{"compound": "rock-salt HfC", "space_group": "Fm-3m", "method": "AM05", "density of states within about 0.2 eV of the Fermi level [states/eV per atom]": 0.144}
{"compound": "In4 N1 Sb3", "space_group": "P-4m2", "method": "DFT (PBEsol)", "volume [Å³/atom]": 28.7}
{"compound": "Al1 As1 P1 Tl1", "space_group": "R3m", "method": "r2SCAN meta-GGA", "volume [Å³/atom]": 25.1}
{"compound": "chromium thiophosphate (CrPS4)", "space_group": "C2/m", "system": "FM ordering", "experimental value": "CrPS4 (C2/m): ordered moment 2.8 μB (for Cr, give or take 0.1, at 3 K, by neutron diffraction, on a powder)", "method": "PBE+U", "largest spin moment on one atom [μB]": 2.990}
{"compound": "bismuth-IV", "system": "shear strain of +3.6% between the [010] and [100] directions", "method": "TPSS", "remark": "doubtful: the k-mesh, or the interpolation on it, may be too coarse", "density of states within about 0.2 eV of the Fermi level [states/eV per atom]": 0.551}
{"compound": "ordered W0.25Mo0.75Se2", "space_group": "Pmm2", "method": "HSE06@PBE", "calculated band gap [eV]": 1.33}
{"compound": "Bi1 In1 Se3", "system": "sheet, under an in-plane biaxial strain of +1.6%", "method": "DFT (PBE)", "remark": "doubtful", "electron affinity [eV]": 5.16}
{"compound": "ordered Ge0.125Si0.875", "space_group": "R3m", "method": "DFT (PBE)", "lattice constant a [Å]": 3.889, "lattice constant c [Å]": 38.10, "density [g/cm³]": 2.688, "mean distance to the nearest neighbour [Å]": 2.372}
{"compound": "ordered InSe0.5S0.5", "system": "sheet, uniaxially strained in-plane by +1%, normal to a shortest lattice vector", "method": "DFT-LDA", "ionization energy [eV]": 6.33}
{"compound": "Co5AgF12", "space_group": "Cmmm", "method": "PBE+U", "formation energy [eV/atom]": -2.20}
{"compound": "Cu1 Rh1", "space_group": "P3m1", "method": "DFT (PBE)", "calculated band gap [eV]": 0.00}
{"compound": "Co1 Ni2 Ru1 Si8", "space_group": "P2/m", "method": "PET-OMat-S (machine-learned potential)", "volume [Å³/atom]": 13.7}
{"compound": "SiGe", "space_group": "Imm2", "system": "-0.75% biaxial strain in the (100) plane", "experimental value": "Si0.5Ge0.5 (alloy, amorphous): optical gap 1.43 eV (film, hydrogenated a-Si,Ge:H, about 50 at.% Ge, magnetron sputtered, Tauc plot)", "method": "HSE06@PBE", "calculated band gap [eV]": 0.97}
{"compound": "Ba1 Ca1 Hf1 O6 Zr1", "space_group": "I-4", "method": "DFT-LDA", "remark": "doubtful: it includes the strain energy of another functional's geometry", "formation energy [eV/atom]": -3.72}
{"compound": "C3 Ge2 Si5", "space_group": "P3m1", "method": "DFT (PBEsol)", "density of states within about 0.2 eV of the Fermi level [states/eV per atom]": 0.209}
{"compound": "Hf2 Mo1 N4 Zr1", "space_group": "P4mm", "method": "DFT (PBE)", "density [g/cm³]": 10.86, "mean distance to the nearest neighbour [Å]": 2.194, "lattice constant a [Å]": 3.188, "lattice constant c [Å]": 9.031, "mean distance from the Zr site to its 6 nearest neighbours [Å]": 2.270}
{"compound": "ordered Mg0.2Zn0.8S", "space_group": "R3m", "method": "PW91", "formation energy [eV/atom]": -0.97}
{"compound": "ScNbO4", "space_group": "P21", "system": "on the lattice of AlNbO4", "method": "DFT (PBEsol)", "mean distance to the nearest neighbour [Å]": 1.944, "mean distance from the Sc site to its 6 nearest neighbours [Å]": 2.059}
{"compound": "Co3 Rh3 Ru2", "space_group": "P3m1", "system": "biaxially strained by +2% in the (0001) plane", "method": "PET-OMat-S (machine-learned potential)", "energy relative to the unstrained cell [meV/atom]": 13.73, "mean in-plane stress, positive in tension [GPa]": 8.105}
{"compound": "F12 Fe5 Na1", "space_group": "Cmmm", "method": "PBE+U", "largest spin moment on one atom [μB]": 4.140}
{"compound": "B1 Ga2 In1 N4", "space_group": "P3m1", "method": "GFN1-xTB (tight binding)", "volume [Å³/atom]": 12.0}
{"compound": "Ge6 Hf2 Ni3 Pt3 Zr4", "space_group": "P-4m2", "method": "r2SCAN+SOC", "hole mass (harmonic mean over directions) [m_e]": 0.482}
{"compound": "magnesium germanium nitride (MgGeN2)", "space_group": "P3m1", "system": "biaxially strained by -0.75% in the (0001) plane", "method": "DFT-LDA", "energy relative to the unstrained cell [meV/atom]": 1.321, "mean in-plane stress, positive in tension [GPa]": -2.535}
{"compound": "SnAs2P2I2", "space_group": "R3m", "method": "PBE+D3(BJ)", "volume [Å³/atom]": 24.6}